First-principles data

* Ti₄C₃N (No. 221): DFT-PBEsol bulk modulus K 278 GPa
* ScSbSe2Te (R3m): PBE+D3(BJ) bulk modulus K 41 GPa
* Pt2Pd3 (C2/m): PET-OMat-S (machine-learned potential) bulk modulus K 196 GPa
* WMoN2 (P-3m1): PET-OMAD-S (machine-learned potential) bulk modulus K 359 GPa
* In₂GaAl₂As₅ (No. 160): PET-MAD-S 1.6 (machine-learned potential) bulk modulus K 62 GPa
* CsRb₃Au₄ (No. 229): PET-MAD-S 1.6 (machine-learned potential) bulk modulus K 14 GPa
* Hf2CoNi2PtSi4 (Cm): PET-OMat-S (machine-learned potential) bulk modulus K 177 GPa
* Al₄As₂S₃ (No. 187): DFT-PBE bulk modulus K 69 GPa
* fcc copper: DFT-PBEsol bulk modulus K 168 GPa [measured: bulk modulus = 135.3 GPa (single crystal, from literature single-crystal elastic constants)]
* Ta₂NbC₃ (No. 71): PET-OMat-S (machine-learned potential) bulk modulus K 307 GPa
* Cd₃Hg₃S₃TeSe₂ (No. 157): Stillinger-Weber (force field) bulk modulus K 57 GPa
* RuCuAl₄ (No. 123): SevenNet-0 (machine-learned potential) bulk modulus K 109 GPa
* LaAg₂ (No. 227): PET-OMAD-S (machine-learned potential) bulk modulus K 71 GPa
* ZrTi₄N₅ (No. 87): PET-OMat-S (machine-learned potential) bulk modulus K 256 GPa
* Cs₄Te₅Se (No. 8): MACE-MPA-0 (machine-learned potential) (remark: doubtful: it relaxed to a cell whose proportions differ from the given one's by over 8%) bulk modulus K 10 GPa
* In₅As₂Sb₃ (No. 119): PET-OMAD-S (machine-learned potential) bulk modulus K 46 GPa
* Nb₃W (No. 225): DFT-PBE bulk modulus K 201 GPa
* Al₅GaP₂As₃Sb (No. 8): PET-MAD-S 1.6 (machine-learned potential) bulk modulus K 68 GPa
* ScVGe₂ (No. 31): PET-OMat-S (machine-learned potential) bulk modulus K 115 GPa
* antiperovskite Ca₃SnO (No. 221): MACE-MPA-0 (machine-learned potential) bulk modulus K 61 GPa
* Zn₄Te₂SSe (No. 38): Stillinger-Weber (force field) bulk modulus K 82 GPa
* AlGa7C2O8 (P1): MACE-MPA-0 (machine-learned potential) bulk modulus K 81 GPa
* CdInAlO₄ (No. 160): DFT-PBEsol bulk modulus K 167 GPa
* AlB2-type yttrium diboride: DFT-r2SCAN bulk modulus K 167 GPa
* MnFe₆ (No. 12): MEAM (force field) bulk modulus K 165 GPa
* ZrWC (P3m1): DFT-PBE bulk modulus K 219 GPa
* Zn5S4Te (I-4m2): Stillinger-Weber (force field) bulk modulus K 88 GPa
* BaCoMnGe₂ (No. 43): SevenNet-0 (machine-learned potential) bulk modulus K 55 GPa
* Cd4Se2STe (Pm): Stillinger-Weber (force field) bulk modulus K 52 GPa
* Al₄SbAs₃ (No. 215): DFT-r2SCAN bulk modulus K 70 GPa
* Pb₃Si₃N₈ (No. 5): PET-OMAD-S (machine-learned potential) bulk modulus K 145 GPa
* Al₄AsP₃ (No. 215): DFT-PBE bulk modulus K 79 GPa